Computed values

Within PET-OMAD-S (machine-learned potential), Ge3Si3N8 (Cc) (-1.2% biaxial strain in the (001) plane) is found to have an average volume per atom of 11.2 Å^3/atom.
Within DFT-PBEsol, SnGeO₄ (C2/m, monoclinic) is found to have an average volume per atom of 20.4 Å^3/atom.
Within SevenNet-0 (machine-learned potential), Y4HfZrO10 (Amm2) (+0.75% biaxial strain in the (100) plane) is found to have an average volume per atom of 16.1 Å^3/atom.
Within DFT-PBEsol, Pb₄SnSeTe₄ (R3m, rhombohedral) is found to have a lattice parameter along the a axis of 4.486 Å, a lattice parameter c of 54.94 Å, a crystallographic density Dx of 7.997 g/cm^3 and an average distance from each atom to its closest neighbor of 3.150 Å.
the W-Hg compound WHg₃ (I4/mmm, tetragonal) was studied in SevenNet-l3i5 (machine-learned potential), where its formation energy equals 0.99 eV atom⁻¹.
the Ta-V-W compound Ta₃V₈W (R3m, rhombohedral) (ε_biax = -2.4% in the (0001) plane) was studied in PET-OMat-S (machine-learned potential), where its average volume per atom equals 14.6 Å^3/atom.
PbTi₂SnO₆ (lead titanium tin oxide) (P4mm, tetragonal) (ε_biax = +1.5% in the (110) plane) was studied in DFT (r2SCAN), where its hole effective mass (harmonic mean over directions) equals 0.542 m_e, its strain energy equals 1.888 meV atom⁻¹ and its average in-plane normal stress (+ tensile, − compressive) equals 1.770 GPa.
Ba2MnGe2O8 (P4bm) was studied in DFT (r2SCAN), where its total magnetic moment per atom equals 0.23 μB per atom.
Within DFT-PBEsol, HfRu₃AlN₃ (hafnium ruthenium aluminum nitride) (P6̄m2, hexagonal) (cell parameters taken from HfTi₃AlN₃) is found to have a density of states N(E) averaged over approximately EF ± 0.4 eV of 0.461 states/eV per atom.
Experimentally, GaTe0.5Se0.5 (alloy, monoclinic, C2/m) has a band gap of 1.8 eV (nanostructure, photoluminescence). Ga2TeSe (R3m) (-1.5% biaxial strain in the (0001) plane, other dimensions held) was studied in PBE+D3(BJ), where its calculated Eg^dir equals 0.480 eV.
Within DFT-PBEsol, MoSiC2 (P3m1) (+1% biaxial strain in the (10-10) plane) is found to have an average band velocity magnitude at EF of 3.633 10⁵ m/s, a strain energy of 3.143 meV atom⁻¹ and an average in-plane normal stress (+ tensile, − compressive) of 4.327 GPa.
Nb3TaO8 (C222) (-2% biaxial strain in the (100) plane) was studied in PET-OMat-S (machine-learned potential), where its strain energy equals 6.168 meV atom⁻¹ and its average in-plane normal stress (+ tensile, − compressive) equals -4.148 GPa.